1. orthorhombic palladium nickel silicide (PdNi3Si4) in Pmc2_1: r2SCAN mean atomic volume 12.6 Å³/atom
2. herzenbergite (stannous sulfide): HSE06@PBE calculated band gap 1.23 eV [lab value: band gap 1.16 eV (orthorhombic (GeS-type, Pnma), single crystal, 20 K, x-polarised optical absorption)]
3. rhombohedral Sn3Ge3As8 in R-3m, external pressure of 2 GPa: r2SCAN+D3(BJ)-ATM mean atomic volume 23.5 Å³/atom
4. rhombohedral scandium gallium aluminum nitride (Sc3GaAlN5) in R3m: PBE mass density 4.756 g/cm3, mean distance to the closest neighbouring atom 2.176 Å, cell length a 3.116 Å, length of lattice vector c 37.56 Å, average of the 6 shortest interatomic distances from the Ga site 2.164 Å
5. Mg2SnO4 in Pbam: HSE06@PBE calculated band gap 4.33 eV
6. tetragonal Li4SrSe2Br2 in P4/mmm: r2SCAN electron band mass 0.65 m₀
7. SnGeTe4, 2D slab: PBE near-Fermi-level density of states (DOS, window half-width ≈ 0.2 eV) 0.586 states/eV per atom
8. tetragonal gadolinium oxysulphide in I4/mmm: PBEsol (remark: without LO-TO splitting) top zone-centre optical mode 540 cm⁻¹